Calculated properties

Calculations on Tl2BI6 [I-42m, tetragonal] with r²SCAN yield a volume of 43.8 Å³ per atom. With r2SCAN+rVV10, we obtain for CdIBr [P3m1] a volume of 32.3 Å³ per atom. Calculations on Co4O(PO4)2Cl [P-1, triclinic] with r2SCAN+U yield a net spin moment of 0.12 μB per atom. With DD-r2SCANH with spin-orbit coupling, we obtain for M-type LuTaO4 [C2/c] a theoretical energy gap of 6.65 eV. Calculations on CePtSi2 [Cmcm, orthorhombic] with r²SCAN yield a formation energy of -1.07 eV atom⁻¹. With HSE, we obtain for Be(OH)2 [P31, trigonal] a theoretical energy gap of 7.01 eV. With r²SCAN, we obtain for Cs2GeI2Br4 [I4/mmm, tetragonal] a volume of 38.3 Å³ per atom. With r2SCAN+U, we obtain for CoMnPdF6 [P312, trigonal] a volume of 12.7 Å³ per atom. With GGA-PBE, we obtain for K2PdP2 [Cmcm] a theoretical Eg (direct) of 1.09 eV. With GGA-PBE, we obtain for MnV2O4 [Fd-3m] a volume of 10.9 Å³ per atom. Measurements on it find a volume of 11.04 Å³/atom (diffraction). With r2SCAN+U+rVV10, we obtain for FeTiF8 [P-1, triclinic] a largest atomic magnetic moment of 3.20 Bohr magnetons, a net magnetization of 0.00 T and an energy of the lowest non-ferromagnetic order relative to the ferromagnetic state of -1 meV per magnetic atom. Calculations on Cs6RbS3 [R-3, rhombohedral] with GGA-PBE yield a density of 3.27 g/cm3, an energy relative to competing phases of 31 meV atom⁻¹ and a cohesive energy per atom of 2.32 eV atom⁻¹.